Simulation summary

## perovskite SmCrO3
r²SCAN+rVV10 results
E_f: -3.3 eV/atom

## CdI2-type VCl2 (P-3m1, trigonal)
vdW-DF2 results
local spin moment on V: 2.44 Bohr magnetons

## YNiC2 (Amm2, orthorhombic)
r²SCAN0 results
Debye characteristic temperature: 632 K
measured: YNiC2 (Cm): Debye temperature = 582 K (calorimetric, relaxation calorimetry)

## Cs2HgSe2 (Pbam, orthorhombic)
revTPSS results
E_f: -0.9 eV/atom

## α′-NaV2O5
r²SCAN results
E_f: -2.6 eV/atom

## PdPb2 (I4/mcm, tetragonal)
r²SCANh results
E_f: -0.3 eV/atom

## malayaite (CaSnSiO5)
LDA results
mean atomic volume: 12 Å^3/atom
measured: volume = 12.16 Å³/atom (diffraction)

## zinc-blende GaN (F-43m)
vdW-DF2 results
mean atomic volume: 12 Å^3/atom
measured: GaN (P63mc): volume = 11.52 Å³/atom (diffraction)

## Cd12Ge17B8O58 (P-4, tetragonal)
HSEsol results
E_f: -1.8 eV/atom

## cubic Laves phase LuAl2 (Fd-3m, cubic)
HSE06 results
unit cell dimension a: 7.748 Å
measured: a = 7.742 Å (powder XRD)

## Rb2CO3 (P21/c)
HSEsol results
calculated smallest valence-to-conduction band separation at the same k-point: 5.16 eV

## TlCr5Se8 (C2/m)
r²SCAN+rVV10 results
atomisation energy per atom: 3.87 eV/atom

## mullite-type Bi2Fe4O9
r²SCANh results
E_f: -1.6 eV/atom

## Tl2O (R-3m)
HSE06 results
calculated energy band gap: 1.2 eV

## 1T-ZrS2 (P-3m1)
r²SCAN0 results
mean atomic volume: 24 Å^3/atom

## K2AgVS4 (Fddd)
revPBE results
E_f: -0.9 eV/atom